Simulation summary

Formula, Symmetry, System, measured, Method, Remark, Volume [Å³/atom]
Hf11Ru, Immm, -1.2% biaxial strain in the (010) plane, -, DFT (PBEsol), -, 20.5
L10 PtFe, -, -, volume 13.80 Å³/atom (diffraction), GAM, not the ground state, 14.4
4H-silver, -, +2% uniaxial strain parallel to [11-20], unstrained Ag (P63/mmc): volume 18.04 Å³/atom (diffraction), OFR2, -, 16.9
Au4Pb, No. 87, -, -, BEEF-vdW, -, 21.3
C14H10N4O4, No. 2, pressurized to 0.5 GPa, "C14H10N4O4 (P-1) at ambient pressure: volume 10.53 Å³/atom (298 K, diffraction)", r2SCAN+rVV10, -, 9.6
Sc3Hf2N4, No. 166, -, -, PET-OMat-S (machine-learned potential), -, 13.0
Co3Fe3Cu2, No. 65, -, -, HSE12s, doubtful: the cell isn't fully relaxed, 12.9
Cr3Ir4, I4/mmm, -, -, DFT (PBEsol), -, 13.0
Ga3B2SbN3As3, No. 157, pressurized to 3 GPa, -, PET-OMat-S (machine-learned potential), -, 14.8
CaAu4In2, No. 139, -, -, DFT (r2SCAN), -, 20.8
HgCoS2, No. 166, -, -, DFT-LDA, -, 17.1
Sr2AuAl, Amm2, -, -, DFT (r2SCAN), -, 31.8
AuCuBr6, No. 148, (0001) in-plane biaxial strain of -3%, -, PET-OMat-S (machine-learned potential), -, 27.7
Pt5PbP, No. 123, -, -, DFT (r2SCAN), -, 16.5
CdCu8, No. 139, -, -, hybrid DFT (HSE06), -, 12.9
β-mercury sulfide, No. 216, -, volume 25.05 Å³/atom (diffraction), r2SCAN+D3(BJ), -, 25.8
Ag2CuBi3, P3m1, -, -, PET-MAD-S 1.6 (machine-learned potential), doubtful: it relaxed to a cell whose proportions differ from the given one's by over 8%, 24.6
MgHg2ZnTe4, No. 160, "R3m ordered phase, 30% dissimilar pairs", -, DFT (r2SCAN), -, 33.3
MgZn2Se2Te, No. 156, -, -, DFT (r2SCAN), -, 25.9
Hg2Mg3Se3Te2, No. 8, -, -, DFT (PBEsol), -, 29.7
Ba2RuFeO6, No. 139, -, -, DFT (r2SCAN), -, 13.0
MgSnCSe, No. 25, -, -, DFT (PBEsol), -, 20.6
bismuth oxytelluride (Bi2O2Te), No. 139, -, -, hybrid DFT (HSE06), -, 20.1
LiRuS3, R-3, -, -, MACE-MPA-0 (machine-learned potential), -, 17.4
TaZn7, Fm-3m, -, -, rMS-RPBEl, -, 14.8
RaHg2P2, No. 164, -, -, DFT (r2SCAN), -, 27.0
Nb3Mo2Cu2, No. 160, -, -, PET-OMAD-S (machine-learned potential), -, 15.6
InMnI3, No. 12, -, -, r2SCAN+rVV10, -, 39.4
Lu3AlO6, No. 146, pressurized to 9 GPa, -, DFT (PBEsol), -, 11.4
InGaNAs, No. 25, -, -, PET-OMAD-S (machine-learned potential), -, 18.6
Pd4In3Sn2Sb, No. 156, -, -, DFT (r2SCAN), -, 21.4
Zr4SnC2Se, No. 187, -, -, DFT (PBEsol), -, 16.8